compound; space group; case; method; remark; result; measured
ordered Hf0.5Ti0.5H2; P4/mmm; 1:1 superlattice; DFT (PBE); -; electronic DOS in a window of about ±0.4 eV centered on the Fermi energy 0.315 states/eV per atom; -
B1 scandium nitride; -; -; SevenNet-l3i5 (machine-learned potential); -; "polycrystalline longitudinal sound velocity 9.498 km s⁻¹; transverse sound velocity vt of the polycrystalline aggregate 5.726 km s⁻¹; Debye temperature ΘD from the average sound velocity 835.9 K"; Debye temperature = 721 K
BiAsSe2Te; -; two-dimensional crystal, 2L, parallel, top-layer Te over bottom-layer Bi; PBE+D3(BJ); doubtful; E_vac − E_CBM 5.20 eV; -
HfTiSi2O8; Cmmm; 1:1 superlattice; DFT (PBE); -; average distance from Hf to its 6 nearest neighbors 2.065 Å; -
WMoSe2S2; P-6m2; 4:4 superlattice; GLLB-SC; -; CBM effective mass 0.62 m0; -
MnSSe; P2/m; -; r2SCAN meta-GGA; doubtful: it includes the strain energy of another functional's geometry; enthalpy of formation -0.72 eV per atom; -
MoTe2; -; sheet; HSE06@PBE; -; IP 4.96 eV; -
wurtzite mercury selenide; -; -; DFT (PBEsol); doubtful; volume 29.1 Å^3/atom; HgSe (F-43m): volume = 28.07 Å³/atom (diffraction)
Ir-Pd-Au compound Ir4Pd3Au3; Pmmn; 2:2 superlattice; DFT-LDA; -; electronic DOS in a window of about ±0.4 eV centered on the Fermi energy 1.255 states/eV per atom; -
WZ aluminum arsenide; -; -; DFT (PBEsol); doubtful; ⟨dNN⟩ 2.458 Å; -
VNbAsP; Imm2; -; DFT (PBEsol); -; "ρ 6.887 g/cm^3; ⟨dNN⟩ 2.444 Å; a-axis lattice constant 3.251 Å; lattice parameter b 3.348 Å; lattice constant c 11.06 Å; average distance from V to its 6 nearest neighbors 2.456 Å"; -
FeCoNi2B4 (iron cobalt nickel boride); Pmm2; 1:1 superlattice; DFT-LDA; -; volume 7.6 Å^3/atom; -
ZrWN2 (zirconium tungsten nitride); P-3m1; 1:1 superlattice; SevenNet-l3i5 (machine-learned potential); -; volume 11.4 Å^3/atom; -
GeBi2Te4; -; sheet; DFT-LDA; -; theoretical lowest direct band-gap energy E_dir 1.111 eV; -
B2S2Te; -; two-dimensional crystal, 180°-twisted bilayer, S-on-B stacking; PBE+D3(BJ); -; theoretical energy band gap 0.00 eV; -
ZrSnSi4C2Ge4; Pmm2; 1:1 superlattice; TPSS; doubtful: it includes the strain energy of another functional's geometry; enthalpy of formation 0.22 eV per atom; -
MoSTe; -; sheet, two layers, parallel, Te over S; PET-OMat-S+D3(BJ) (machine-learned potential); -; bilayer binding energy 0.393 J/m2; -
ordered K0.5Na0.5Au; P4/mmm; -; DFT-LDA; doubtful; electronic DOS in a window of about ±0.4 eV centered on the Fermi energy 0.162 states/eV per atom; -
K2PtSeS; Pmmn; 2:2 superlattice; DFT-LDA; -; CBM effective mass 0.47 m0; -
Fe-Pd-Pt-Ni compound Fe2PdPtNi4; Pmm2; 1:1 superlattice; EAM (force field); -; bulk modulus 168 GPa; -
cadmium chloride; -; two-dimensional crystal; HSE06 hybrid DFT; -; theoretical lowest direct band-gap energy E_dir 5.386 eV; -
In3AsSb2; P3m1; -; HSE06 hybrid DFT; -; theoretical energy band gap 0.00 eV; -
ZrS2; -; sheet, two layers, turned 180°, S over S; PBE+D3(BJ); -; E_vac − E_CBM 5.44 eV; -
Zn2Cd2S2TeSe; P-421m; 2:2 superlattice; Stillinger-Weber (force field); -; "polycrystalline shear modulus in the Voigt-Reuss-Hill approximation 32.98 GPa; Hill-averaged Young's modulus 84.77 GPa; Poisson's ratio (Hill) 0.285; polycrystalline longitudinal sound velocity 4.604 km s⁻¹; transverse sound velocity vt of the polycrystalline aggregate 2.523 km s⁻¹; Debye temperature ΘD from the average sound velocity 286.1 K"; -